Computed values

LaPtBN in P4/nmm; r2SCAN meta-GGA; D_calc 10.29 g cm⁻³; mean distance to the closest neighbouring atom 1.926 Å; cell parameter a 3.838 Å; unit cell dimension c 7.864 Å; average nearest-neighbor distance at the 4-coordinate Pt site 2.306 Å [measured: a = 3.824 Å]